crystal & space group & system & functional & result & measured \\
\hline
CuHgInTe3 & C2221 & - & HSE06+D3 & net moment 0.00 μB per atom & - \\
CsCl-type GdAl & Pm-3m & - & r2SCAN meta-GGA & volume 24.0 Å³ per atom & - \\
In-Bi compound In$_{2}$Bi & P6$_{3}$/mmc & - & r2SCAN+rVV10, from the optical spectrum & plasma energy of the free electrons 6.42 eV & - \\
zirconium tantalum nitride (ZrTa$_{2}$N) & P4/nmm & - & r2SCAN+rVV10, from the Fermi surface & mean plasma frequency 4.61 eV & - \\
chalcopyrite BeSnAs$_{2}$ & - & - & HSE06 hybrid DFT & calculated band gap 1.34 eV & - \\
Cr2UO6 & P-31m & - & HSE06 hybrid DFT & calculated band gap 2.74 eV & - \\
Sr3Ac2Ge4 & P21/c & - & r2SCAN meta-GGA & net moment 0.00 μB per atom & - \\
MgGeN$_{2}$ & I-42d & - & r2SCAN+rVV10 & calculated least direct gap 3.18 eV & MgGeN2 (Pna21): band gap 4.28 eV (film, optical transmittance) \\
tetragonal perovskite SrHfO$_{3}$(1 1 0) surface & - & - & r2SCAN meta-GGA & surface energy 1.29 J/m² & - \\
Ta-Fe compound TaFe$_{2}$ & P6$_{3}$/mmc & - & r2SCAN meta-GGA & density 12.00 g/cm³; energy above competing phases -9 meV/atom; cohesive energy 5.85 eV/atom; states at Fermi level 0.84 per eV per atom & - \\
Tb-Mg compound Tb$_{5}$Mg$_{24}$ & I-43m & - & r2SCAN meta-GGA & density 3.23 g/cm³; energy above competing phases 12 meV/atom; states at Fermi level 0.60 per eV per atom & - \\
Th-Co-Sn compound ThCo$_{2}$Sn$_{2}$ & P4/nmm & - & r2SCAN, from the optical spectrum & plasma energy of the free electrons 2.04 eV & - \\
Gd5Te7 & C2/m & - & time-dependent r2SCAN & main peak of electron energy loss by TDDFT 15.8 eV & - \\
MgHgTe2 & I-42d & - & HSE06 hybrid DFT & calculated least direct gap 1.63 eV; calculated band gap with spin-orbit coupling 1.35 eV & - \\
Cr3Si-type V$_{3}$As & - & - & linear response in r2SCAN & electron-phonon coupling λ in r2SCAN 0.41 & - \\
cadmium zinc telluride (Cd$_{4}$ZnTe$_{5}$) & R3m & - & AMSET without the carriers' screening of phonons (r2SCAN's bands fitted to HSE06's, with spin-orbit coupling) & mobility of holes at 600 K by AMSET 25 cm²/(V s); peak power factor with holes at 600 K by AMSET 9.3 μW/(cm K²); Seebeck coefficient with 10¹⁹ holes per cm³ at 600 K by AMSET 351 μV/K; peak figure of merit with holes at 600 K for an assumed lattice 0.39; mobility of holes at 600 K by AMSET along the second-best axis 31 cm²/(V s); rate at which polar phonons scatter holes in the pure crystal at 600 K 108.1 per ps & - \\
cesium zinc gold selenide (CsZnAuSe$_{2}$) & Cmme & (1 3 1)-oriented surface & r2SCAN meta-GGA & surface energy 0.29 J/m² & - \\
ScCu4Sn & F-43m & - & r2SCAN meta-GGA & density 7.95 g/cm³; energy above competing phases 98 meV/atom; cohesive energy 4.02 eV/atom; states at Fermi level 0.64 per eV per atom & - \\
barium titanium niobium oxide (Ba$_{7}$Ti$_{2}$Nb$_{4}$O$_{21}$) & R-3m & - & Meep, on r2SCAN with the gap of HSE06 & wire-grid extinction ratio at 193 nm 38.1 dB; wire-grid transmittance at 193 nm 26 % & - \\
AgCuCdSiSe$_{4}$ & I-4 & - & r2SCAN meta-GGA & net moment 0.00 μB per atom & - \\
Sr3Ta2O8 & I41/a & - & r2SCAN, of the electrons alone, at long wavelengths & birefringence 0.003; refractive index 1.956 & - \\
rock-salt BaPo & - & - & HSE06 hybrid DFT & calculated least direct gap 2.58 eV; density 6.19 g/cm³; energy above competing phases -269 meV/atom & density 6.3 g/cm³ (halite type) \\
Ruddlesden-Popper Ba$_{2}$ZrO$_{4}$ & I4/mmm & - & r2SCAN meta-GGA & lattice thermal conductivity along a at 300 K by the Boltzmann equation in r2SCAN 3.95 W/(m K); lattice thermal conductivity along b at 300 K by the Boltzmann equation in r2SCAN 3.95 W/(m K); lattice thermal conductivity along c at 300 K by the Boltzmann equation in r2SCAN 2.95 W/(m K); free path beyond which half of the heat is carried at 300 K by the Boltzmann equation in r2SCAN 11.0 nm; mean lattice thermal conductivity with one isotope of each element at 300 K by the Boltzmann equation in r2SCAN 3.63 W/(m K); share of the heat-carrying phonons' scattering that is by four-phonon collisions at 300 K by the Boltzmann equation in r2SCAN 18.2 % & - \\
PrBi$_{2}$O$_{4}$Br & P4/mmm & - & r2SCAN+rVV10 & shear modulus 40 GPa; Young's modulus 102 GPa & - \\